First-principles data

PBEsol run on orthorhombic ordered Ga₀.₇₅Al₀.₂₅P₀.₂₅As₀.₇₅ in Pmm2, no. 25, +1% biaxial strain in the (001) plane finished: min. optical phonon freq. at Γ (imag. as negative) = 72.15 1/cm
r2SCAN run on CaIn3 in Pm-3m finished: volume = 26 A^3/atom
LDA run on monoclinic NiCu₂Ag₂ in Cm, no. 8 finished: N(E) within ~0.4 eV of EF = 0.547 states/eV per atom
r2SCAN run on CsKPdGe2 in P-6m2, +1% biaxial strain in the (10-10) plane finished: ΔE vs. the undeformed cell = 2.066 meV per atom, ⟨σ∥⟩ (tension positive) = 0.762 GPa
PET-OMAD-S (machine-learned potential) run on Ga2Te3 in Cc finished: bulk modulus K = 27 GPa
PBEsol run on hexagonal Zn₂NiSi in P6₃/mmc, no. 194 finished: bulk resistivity at room temperature = 11 μΩ cm
HSE06 run on GaAl2N3 in P-3m1, +2% uniaxial strain along [11-20] finished: theoretical bandgap = 3.9 eV; vs experiment: GaAl2N3 (alloy, P63mc): band gap = 4.87 eV (film, optical transmittance and reflectance)
r2SCAN+rVV10 run on magnetite (Fe₃O₄) in Fd-3m, no. 227, at 5 GPa (remark: doubtful: the run may have ended in a false, metastable or unconverged electronic or spin state) finished: net magnetization = 2.0 μB/atom; vs experiment: Fe3O4 (inverse spinel, Fd-3m) at ambient pressure: saturation moment per atom = 0.581 μB (extrapolated to 0 K from magnetization above 120 K)
PET-MAD-S 1.6+D3(BJ) (machine-learned potential) run on monoclinic K₂ThSnSeS₃ in Pm, no. 6 finished: formation enthalpy = -1.6 eV atom⁻¹
SevenNet-l3i5 (machine-learned potential) run on rhombohedral Ba₂Mg₃Ag in R-3m, no. 166 (remark: without LO-TO splitting) finished: highest phonon wavenumber at q = 0 (without LO–TO splitting) = 202 1/cm
PBEsol run on SrCaS2 in R-3m finished: θD^el = 385.8 K
PBEsol run on orthorhombic TiTaNb₆ in Amm2, no. 38 finished: bulk modulus K = 175 GPa
r2SCAN run on HfTaF6 in Fm-3m (remark: doubtful: a missing or small moment may come from starting with too little spin, or none) finished: volumetric mass density = 5.579 g/cm^3, mean NN distance = 2.052 Å, lattice parameter a = 8.261 Å, avg. NN distance at the Ta site (6 neighbors) = 2.083 Å
r2SCAN run on rhombohedral ordered HgS₀.₅Te₀.₅ in R3m, no. 160 finished: volume = 31 A^3/atom
HSE06 run on cubic Sr₂Si in Fm-3m, no. 225, -1.6% biaxial strain in the (001) plane finished: theoretical minimum direct energy gap = 0.651 eV
BEEF-vdW run on tetragonal Y₂TiNbGe₂ in P-4m2, no. 115 finished: net magnetization = 0.0 μB/atom